DFT results

r²SCAN with spin-orbit coupling predicts that Ta₂Hf₃Ca₂O₁₃ [P1, triclinic] has a band gap with spin-orbit coupling in r2SCAN of 4.11 eV. r²SCAN predicts that In₄Pt₄Ca₃ [I4̄3m, cubic] has a net moment of 0.00 μB per atom. r²SCAN gives SrAs₂O₆ [P3̄1m, trigonal] a bulk modulus of 125 GPa. r²SCAN+U predicts that NiCs₂O₄ [Pnma, orthorhombic] has a density of 4.45 g/cm³ and an energy above competing phases of 280 meV/atom. r²SCAN predicts that W₃MgH₂ [C2/m, monoclinic] has an energy of formation of 0.09 eV per atom. r²SCAN gives La7Ni2B4C7 [I4/mmm] a largest atomic moment of 0.09 μB, a magnetisation of 0.01 T, a size of the spin polarisation at Fermi level of 3 % and a lead of parallel spins over the best other order of 0.0 meV per magnetic atom. r²SCAN predicts that HfC [P6₃/mmc, hexagonal] has a calculated band gap of 0.00 eV. r²SCAN predicts that PdLi₂F₅ [Cc, monoclinic] has a largest atomic moment of 0.55 μB, a magnetisation of 0.00 T and a lead of parallel spins over the best other order of -55.3 meV per magnetic atom. r²SCAN+rVV10 predicts that FeSrSiO₄ [I4̄, tetragonal] has a calculated least direct gap of 1.44 eV. PBE gives FePrSi₂ [Cmcm, orthorhombic] (remark: 4f moments left out) a net moment of 0.00 μB per atom. r²SCAN predicts that Cr₂AgS₄ [R3m, rhombohedral] has a volume of 18.1 Å³ per atom. PBE predicts that CaNaSb [Pnma, orthorhombic] has a volume of 29.5 Å³ per atom. the learned potential PET-MAD, at its own relaxed structure and not DFT's gives CuRbSiP₂ [P2/m, monoclinic] a volume, as a learned potential alone relaxes it of 29.23 Å³ per atom, a formation energy, as a learned potential alone relaxes it of -0.239 eV per atom and an energy above rivals, as a learned potential alone relaxes it of 165 meV per atom. r²SCAN+U+rVV10 predicts that MnAgNaCl₄ [P2/m, monoclinic] has a density of 3.32 g/cm³ and an energy above competing phases of 16 meV/atom. When Ge2SeS (alloy, Pnma) is measured, the band gap is 1.38 eV (polarised absorption and photoreflectance). HSE06 gives Ge2SeS [R3m] a calculated band gap of 0.47 eV. In experiments on In2CaS4 (Fd-3m), the band gap is 1.98 eV. r²SCAN predicts that In₂CaS₄ [P3m1, trigonal] has a calculated band gap of 0.68 eV. r²SCAN+rVV10 predicts that WF₃ [P6₃/mcm, hexagonal] (spin polarization neglected) has a volume of 13.9 Å³ per atom. When MgNaF3 (Pnma) is measured, the formation enthalpy is -1702 kJ/mol (powder, 298 K, precipitation calorimetry). r²SCAN gives MgNaF₃ [Im3̄, cubic] an energy of formation of -3.50 eV per atom. HSE06 gives WInO₄ [P1̄, triclinic] a calculated band gap of 1.58 eV. r²SCAN+D4 gives (C₂HN₃Cl₂)(Cl₂) [P1̄, triclinic] a volume of 17.4 Å³ per atom. r²SCAN+rVV10 gives PbBiO2Br [Cmcm] an energy of formation of -1.38 eV per atom. r²SCAN+U gives Pt₃NiKO₈ [R3̄m, rhombohedral] a density of 6.45 g/cm³, an energy above competing phases of 1 meV/atom and a states at Fermi level of 0.49 per eV per atom. r²SCAN gives a (112̄0) slab of TcRe₃ [P6₃/mmc, hexagonal] a surface energy of 3.17 J/m². r²SCAN gives Cr₃Fe₂MgO₈ [R3̄m, rhombohedral] a density of 4.84 g/cm³, an energy above competing phases of 10 meV/atom, a cohesive energy of 5.41 eV/atom and a states at Fermi level of 0.61 per eV per atom. r²SCAN predicts that ThP₇ [P2₁2₁2₁, orthorhombic] has an energy of formation of -0.46 eV per atom. r²SCAN gives Sn₃Ca₅ [I4/mcm, tetragonal] (spin polarization neglected) a volume of 30.7 Å³ per atom. r²SCAN gives GaEu₂Si₃ [P3̄m1, trigonal] a shear modulus of 47 GPa and a Young's modulus of 113 GPa. In the lab, FeF3 (D0_12, R-3c) shows a formation enthalpy of -1041.8 kJ/mol (298 K). PBE+U gives FeF₃ [Fd3̄m, cubic] an energy of formation of -2.63 eV per atom. PBE gives CeYCSe [R3m] a shear modulus of 58 GPa and a Young's modulus of 143 GPa. DD-r²SCANH predicts that elpasolite AlNaK₂F₆ has a calculated band gap of 13.70 eV. r²SCAN gives K2MnS6 [R-3] a density of 2.73 g/cm³, an energy above competing phases of 36 meV/atom and a cohesive energy of 3.30 eV/atom. r²SCAN predicts that BiBO₃ [Cc, monoclinic] has a density of 6.92 g/cm³ and a cohesive energy of 5.38 eV/atom.